## trigonal In₄TeSeS₂ (#156)
PBE+D3(BJ) results
lowest q = 0 optical phonon frequency ν_opt (minus sign if imaginary): 20.49 cm^-1

## monoclinic CdZn₃Se₃Te (#8), -3.6% strain along the [010] axis, no transverse cell relaxation
PBE results
σ (uniaxial, tension positive): -3.055 GPa

## AlInGa4As6 (Cm), +3.6% biaxial strain in the (001) plane
PBEsol results
length of lattice vector a: 7.273 Å
lattice parameter b: 12.60 Å
unit cell dimension c: 6.943 Å
volumetric mass density: 4.849 g/cc
mean nearest-neighbour (NN) spacing: 2.480 Å
shortest Al–neighbor distance in the first coordination shell: 2.455 Å

## tetragonal TiCo₂Ta (#123)
EAM (force field) results
mean atomic volume: 14.1 Å3/atom

## zinc-blende SnC (#216)
HSE06@PBE results
calculated bandgap: 1.46 eV

## In₃GaSe₃S, 2D sheet
MS2 results
effective mass of electrons: 0.23 m_e

## tetragonal Ga₂AlSb₃ (#119)
AM05 results
mean atomic volume: 29.0 Å3/atom

## rhombohedral LaYAl₂Se₆ (#155)
SevenNet-l3i5 (machine-learned potential) results
lowest q = 0 optical phonon frequency ν_opt (minus sign if imaginary): -104.9 cm^-1

## trigonal ordered Sn₀.₁₂₅Si₀.₈₇₅C (#156)
PBEsol results
mean atomic volume: 11.0 Å3/atom

## orthorhombic ordered Sn₀.₅Si₀.₅O₂ (#31), under biaxial strain of +1.5% in the (100) plane, other dimensions fixed
HSE06@PBE results
calculated smallest direct gap: 3.529 eV

## rhombohedral Y₂Ni₂BiSb (#160), biaxially strained by +1.5% in the (0001) plane
PET-OMat-S (machine-learned potential) results
ΔE vs. the undeformed cell: 4.796 meV per atom
average of the two in-plane principal stresses (tension taken as positive): 2.292 GPa

## sinoite (Si₂N₂O)
PBEsol+D3 results
mean atomic volume: 11.9 Å3/atom
observed: volume = 11.82 Å³/atom (diffraction)